[PBEsol] Sr2CaNAs (space group P4/mmm): volume per atom = 24.0 Å³ per atom
[r2SCAN] CoPt4Ni2Cu (space group P4mm): compression modulus = 226 GPa
[r2SCAN] LuMn4Cu3O12 (space group Im-3), on the lattice of LuV4Cu3O12: mean nearest-neighbour distance = 1.961 angstrom, ⟨d⟩ from the Mn site to its 6 NNs = 1.927 angstrom
[HSE06] LiAgB2S4 (space group I-4), +1.12% shear strain between [110] and [001] (remark: doubtful): hole effective mass mh* harmonically averaged over directions = 1.022 m_e
[PET-MAD-S 1.6 (machine-learned potential)] MoAl5 (space group R-3c): volume per atom = 15.1 Å³ per atom [observed: volume 15.47 Å³/atom (diffraction)]
[HSE06] CuCoRhF6 (space group P312): largest atomic spin magnetic moment = 2.641 μB
[r2SCAN] Ca3La3As2PS3 (space group Cm), on the lattice of Ca3Y3As2PS3: hole effective mass mh* harmonically averaged over directions = 0.579 m_e
[PBEsol] Ba2ZrTiN4 (space group P4mm): electron band mass = 0.25 m_e
[TM] Mo2VSi2 (space group P4/mbm), +1.2% biaxial strain in the (001) plane: electronic DOS in a window of about ±0.2 eV centered on the Fermi energy = 0.821 states/eV per atom
[DD-RSH-CAM+SOC] ThZrTiO6 (space group Cm), -1.6% uniaxial strain along [100]: calculated band gap = 6.38 eV
[vdW-DF] Co4InNi (space group P-6m2): electronic DOS in a window of about ±0.2 eV centered on the Fermi energy = 0.933 states/eV per atom, spin polarization around the Fermi energy = -62.10 %, largest atomic spin magnetic moment = 1.713 μB
[r2SCAN] ScInCS (space group P2/m): a-axis length = 6.075 angstrom, unit-cell edge length b = 3.514 angstrom, lattice constant c = 6.397 angstrom, theoretical density = 5.253 g cm⁻³, mean nearest-neighbour distance = 2.416 angstrom, angle between the a and c axes of the conventional cell = 109.3 degrees